Computed values

Crystal  Space group  Case  Functional  Remark  Result  measured
hexagonal Na3Ba3As2Bi  P-62m  pressure: 1.5 GPa  evGW0@r2SCAN  -  theoretical lowest direct band-gap energy E_dir 1.593 eV  -
RuB  P-6m2  +0.8% uniaxial strain along [11-20]  PBEsol  -  V/N 10 A^3/atom  -
rhombohedral SrTiH4  R-3m  pressure: 2 GPa  HSE06  -  V/N 10 A^3/atom  -
trigonal In2Sn7  P-31m  -  r2SCAN  -  cell parameter a 5.790 Å; lattice parameter c 8.450 Å; density 7.178 g/cm3; avg. NN distance r_NN 3.333 Å  -
cubic UPdAu4  F-43m  -  r2SCAN  -  V/N 19 A^3/atom  -
Ti2SiGeO8  I-4m2  -  SevenNet-l3i5+D3(BJ) (machine-learned potential)  -  B_0 247 GPa  -
monoclinic C14H24Pb2  C2/m  -  r2SCAN  doubtful: it includes the strain energy of another functional's geometry  formation energy 0.0 eV atom⁻¹  -
triclinic C3H5N9  P-1  -  PET-OMat-S+D3(BJ) (machine-learned potential)  -  V/N 10 A^3/atom  volume = 9.92 Å³/atom (150 K, diffraction)
trigonal Ba2SnTe3  P-3m1  -  PBEsol  without LO-TO splitting  highest optical phonon frequency at Γ 126 cm⁻¹  -
trigonal CaB2F8  P-3m1  +1.6% (0001) biaxial strain, out-of-plane dimension fixed  r2SCAN+rVV10  doubtful  directionally averaged hole effective mass (harmonic mean) 7.154 m0  -
tetragonal Hf2NbSb  P4/mmm  -  PBEsol  -  near-Fermi-level density of states (DOS, window half-width ≈ 0.2 eV) 0.623 states/eV per atom; ⟨v_F⟩ 4.273 10⁵ m/s  -
trigonal potassium hexafluorotechnetate(IV)  P-3m1  -  LDA  doubtful: it includes the strain energy of another functional's geometry  formation energy -2.8 eV atom⁻¹  -
tetragonal EuAuZn2Ge  I4mm  -  PBEsol+SOC  doubtful  near-Fermi-level density of states (DOS, window half-width ≈ 0.2 eV) 1.098 states/eV per atom  -
tetragonal ScSiGeTaO8  I-4m2  +2.4% (001) biaxial strain, out-of-plane dimension fixed  r2SCAN  -  avg. NN distance r_NN 1.771 Å; shortest Ge–neighbor distance in the first coordination shell 1.754 Å; longest center-to-vertex distance in the Ge coordination polyhedron 1.754 Å  -
orthorhombic ordered Ba0.5Sr0.5Se0.75Te0.25  Pmmm  under biaxial strain of +2% in the (001) plane  r2SCAN  -  directionally averaged hole effective mass (harmonic mean) 0.470 m0; strain energy 6.371 meV per atom; direction-averaged in-plane stress σ_ip (positive for tension) 1.428 GPa  -
rhombohedral Mn2HgC  R-3m  -  AM05  doubtful: it includes the strain energy of another functional's geometry  formation energy -0.1 eV atom⁻¹  -
MgPb2Sn2S5  R3m  -  PBEsol  -  formation energy -0.7 eV atom⁻¹  -
tetragonal Na2ZnSiS4  I-4  pressure: 2 GPa  r2SCAN  -  V/N 21 A^3/atom  -
tetragonal La2FeGaC  P4/mmm  in the unit cell of Sc2FeGaC  r2SCAN  -  theoretical band gap 0.0 eV  -
tetragonal Al3N2As  I-4m2  -  r2SCAN-L  -  near-Fermi-level density of states (DOS, window half-width ≈ 0.2 eV) 0.059 states/eV per atom  -
tetragonal AgCdPS4  I-4  -  GW (G0W0 from HSE06)  -  theoretical lowest direct band-gap energy E_dir 4.061 eV  -
trigonal Cd2SnSe3  P-3m1  -  MACE-MPA-0 (machine-learned potential)  -  B_0 53 GPa  -
C4Cl6Ge2O4Ru  P21/c  at 2 GPa  HSE06+D3  -  cell parameter a 8.063 Å; unit cell dimension b 9.698 Å; lattice parameter c 11.16 Å; density 2.828 g/cm3; avg. NN distance r_NN 1.661 Å; shortest O–neighbor distance in the first coordination shell 1.130 Å  C4Cl6Ge2O4Ru (P21/c): b = 10.025 Å (X-ray diffraction, on the paper's own axes)
monoclinic LiFeI4  P2/m  (010)-layered antiferromagnetic order  HSE03  -  max. atomic spin moment m_s 3.881 μ_B  -